First-principles data

alumina in Pnma, No. 62 by HSE06 hybrid DFT (remark: doubtful: the cells may differ in a second way, such as a distortion that only some of them made, so their differences needn't come from the stated change) → computed energy gap 5.25 eV; vs lab value: Al2O3 (phase not stated): band gap 9.0 eV
intermetallic AuPd2In in I4/mmm, No. 139 by HSE06 hybrid DFT (remark: doubtful) → ⟨vF⟩ 12.07 10⁵ m/s
disilicon carbide in I-4m2, No. 119, lattice fixed to that of Ge2C by GGA-PBEsol → density of electronic states g(E) within roughly 0.2 eV on either side of the Fermi level 0.094 states/eV per atom
intermetallic Ta2MnVPt4 in Cmmm, No. 65 by SevenNet-l3i5 (machine-learned potential) (remark: without LO-TO splitting) → highest Γ-point phonon frequency 208 1/cm
magnesium silicide (MgSi4) in I4/m, No. 87 by HSE06 hybrid DFT → density of electronic states g(E) within roughly 0.2 eV on either side of the Fermi level 0.288 states/eV per atom
Ta in Im-3m, -1.5% biaxial strain in the (111) plane by DFT-LDA → computed energy gap 0.00 eV; vs lab value: unstrained Ta (Im-3m): band gap 0 eV (a metal, no gap)
ordered Mg0.5Zn0.5S0.25Te0.5Se0.25 in Pm, No. 6, lattice fixed to that of Cd2Zn2STe2Se by r²SCAN+SOC → computed min. direct gap 1.127 eV
titanium monosulfide in P63/mmc, No. 194, (10-10) biaxial strain, ε = -2.4% by HSE06 hybrid DFT → computed energy gap 0.00 eV
LiZrNO in Pmmn by GGA-PBEsol → softest optical mode frequency at q = 0 (negative if unstable) 124.6 1/cm
NbN in I41md, -1.2% biaxial strain in the (001) plane by GGA-PBEsol (remark: doubtful: the gap is so narrow that the bands may be crossed or inverted) → computed energy gap 0.10 eV; vs lab value: unstrained NbN (phase not stated): band gap 0 eV (a metal, no gap)
zirconium nickel phosphide (ZrNi6P4) in P-6m2, No. 187 by rVV10 → density of electronic states g(E) within roughly 0.4 eV on either side of the Fermi level 0.650 states/eV per atom
RbKSb2S4 in C2, +1.6% biaxial strain in the (001) plane by TASK → computed energy gap 2.82 eV
Ti3NbAl2Ru6 in C2/m by PET-OMat-S (machine-learned potential) → formation enthalpy -0.70 eV per atom
CdB2GeO6 in R-3, No. 148 by SCAN+rVV10 → formation enthalpy -2.23 eV per atom
Pb2CdSeTe2 in Imm2, No. 44 by HSE06 hybrid DFT → computed min. direct gap 1.432 eV
HfWS2Te2 in P3m1, No. 156 by rVV10 → softest optical mode frequency at q = 0 (negative if unstable) 19.11 1/cm
ordered Ta3Te1.5S0.5 in Amm2, No. 38, uniaxially strained by -3% along [010] by HSE06+D3(BJ) → mean atomic volume 19.5 Å^3/atom
ordered BeZn2STe1.5Se0.5 in C2, No. 5 by GGA-PBEsol → harmonic mean of the directional hole effective masses 0.278 m0, G_VRH 31.25 GPa, Young's modulus E in the Hill approximation 80.58 GPa, highest phonon frequency at q = 0 for the cell used in the calculation 493.3 1/cm, ΔE_mix vs. Imm2 BeZn2SSe2 and Imm2 BeZn2STe2 6.890 meV/atom, Poisson's ratio (Hill) 0.289
ordered YMo0.5W0.5O4 in C2, No. 5 by r2SCAN meta-GGA → formation enthalpy -2.96 eV per atom
ZnGa2SeSTe2 in P1, -2% biaxial strain in the (100) plane by GGA-PBEsol → E(ε) − E(0) 4.906 meV/atom, mean in-plane stress σ∥ (positive = tensile) -1.552 GPa
ordered AlP0.25As0.5Sb0.25 in P-42m, No. 111 by DSH → computed min. direct gap 1.278 eV
Cr3Si-type Nb3Rh, uniaxially strained by +1% along [110] by r2SCAN meta-GGA → softest optical mode frequency at q = 0 (negative if unstable) 107.1 1/cm
sodium magnesium zirconium selenide (Na2MgZrSe4) in P2/m, No. 10, +1% (010) biaxial strain, out-of-plane dimension fixed by r2SCAN meta-GGA (remark: doubtful) → mean clamped-ion dielectric constant 6.498, mean long-wavelength refractive index 2.549
barium silver sulfide (BaAg2S2) in I41/amd, No. 141 by GGA-PBEsol → C33 109.6 GPa, C44 7.54 GPa, Poisson's ratio (Hill) 0.345, speed of sound (longitudinal, polycrystalline) 3.259 km/s, polycrystalline transverse sound velocity 1.586 km/s, Debye temperature from elastic constants 180.1 K
manganese silicide (Mn5Si) in Cmmm, No. 65, 8 GPa by GGA-PBEsol → density of electronic states g(E) within roughly 0.2 eV on either side of the Fermi level 1.197 states/eV per atom, spin polarisation in the vicinity of the Fermi level 38.67 %, largest atomic spin magnetic moment 2.024 μB
intermetallic Y2ZnGa3 in P3m1, No. 156 by r2SCAN meta-GGA → density of electronic states g(E) within roughly 0.2 eV on either side of the Fermi level 0.468 states/eV per atom, ħω_p (directional average) 4.057 eV, ab-plane unscreened plasma frequency 4.144 eV, intraband plasma frequency ωp (E ∥ c) 3.876 eV, ⟨ρλ⟩ (orientational average) 16.41 10⁻¹⁶ Ω m², in-plane ρλ product 16.34 10⁻¹⁶ Ω m²
hafnium cobalt copper germanide (Hf2CoCuGe2) in P3m1, No. 156 by r2SCAN meta-GGA → density of electronic states g(E) within roughly 0.2 eV on either side of the Fermi level 0.238 states/eV per atom
intermetallic BaMgPd2 in R-3m, No. 166 by DFT-LDA → computed energy gap 0.00 eV
CdIn5 in P4/mmm by GGA-PBEsol → density of electronic states g(E) within roughly 0.2 eV on either side of the Fermi level 0.454 states/eV per atom
indium tungsten oxide (In6WO12) in R-3, No. 148, uniaxially strained by -3.6% along [0001] by GGA-PBEsol (remark: without LO-TO splitting) → highest Γ-point phonon frequency 827 1/cm
CsHO in Cmc21, No. 36 by TASK → computed energy gap 6.10 eV
ordered Cd0.8Zn0.2S0.8Te0.2 in I-4m2, No. 119 by GGA-PBEsol → mean atomic volume 25.2 Å^3/atom